r2SCAN+SOC predicts that a Mg_Zn center in antiperovskite ZnNi₃C (1 out of 8) has a density of states N(E) averaged over approximately EF ± 0.4 eV of 0.604 states/eV per atom.
In the lab, bulk PbSe0.5Te0.5 (alloy, Fm-3m) shows a band gap of 0.3 eV (300 K, optical gap). DFT-PBEsol gives ordered PbSe₀.₅Te₀.₅(110) surface in #141 (thickness t = 8.9 Å) a computed Eg (direct) of 0.905 eV.
DFT-r2SCAN predicts that Ti₆ZrN₇ in #139 has a formation enthalpy of -1.91 eV atom⁻¹.
DFT-r2SCAN gives Ta₃B₂ in #127 a density of states N(E) averaged over approximately EF ± 0.4 eV of 0.262 states/eV per atom.
DFT-r2SCAN gives a Hg_Ga center (site 1 of 2) in Al₆Ga₃Ag₂ in #166 (1 out of 12) a cell parameter a of 2.944 Å, a c of 73.20 Å, a mean distance between the dopant and its 12 nearest neighbours of 2.920 Å and a volume change per atom of 1.034 %.
DFT-PBEsol predicts that CdAgBaGe₂ in #22 (remark: doubtful: it relaxed to a cell whose proportions differ from the given one's by over 8%) has a volume of 23.1 Å^3/atom.
Experimentally, undoped BaSi2 (Pnma) has a band gap of 1.3 eV. HISS predicts that a Mg_Si center (site 2 of 3) in orthorhombic barium silicide (1 out of 16) has a computed largest Eg near the Fermi energy of 0.923 eV and a computed gap between the highest occupied and lowest unoccupied levels of 0.923 eV.
DFT-r2SCAN predicts that a Ru_Sc center in rock-salt scandium mononitride (1 out of 16) has a total spin moment ms of the cell of 1 Bohr magnetons and a maximum site-projected spin moment of 0.634 Bohr magnetons.